First-principles data

Calculations on hexagonal NdZn3P3 (#194) with HSE06 hybrid DFT (remark: 4f levels left out) yield a calculated energy gap of 0.61 eV.
Calculations on U3Ni3Sn4 (I-43d) with r2SCAN meta-GGA yield a volume per atom of 21.0 Å³/atom. In the lab, it shows a volume of 20.44 Å³/atom (diffraction).
Calculations on the (10-11) surface of Ca3Nb4O12F2 (R-3m) with r2SCAN meta-GGA yield a surface energy γ of 0.99 J m⁻².
With r2SCAN meta-GGA, we obtain for BeP2N4 (R-3) a conduction-band effective mass of 0.96 m₀.
Calculations on tetragonal TaW4 (#87) with r2SCAN meta-GGA yield an energy width of the hyperbolic regime of 0.00 eV, a C* value in CIELAB colour space of 4, a L* colour parameter of 78.6, a colour coordinate a* of 2, a b* (yellowness/blueness) of 3 and a minimum ħω_p over polarizations of 6.69 eV.
With r2SCAN+rVV10, we obtain for orthorhombic GaSiP (#44) a r2SCAN full-QHA average linear CTE at 300 K of 4.3 ×10⁻⁶ K⁻¹ and a degree of cancellation of the positive thermal expansivity contribution by negative-γ phonon modes at T = 300 K (r2SCAN meta-GGA) of 13 %.
Calculations on rhombohedral BaTh3As4 (#166) with r2SCAN+rVV10 yield a total magnetic moment per atom of 0.00 μ_B/atom.
Calculations on orthorhombic Sr2CeO4 (distrontium cerate) (#55) with strained cells' stresses (r2SCAN) yield an AMSET input longitudinal modulus of 170 GPa.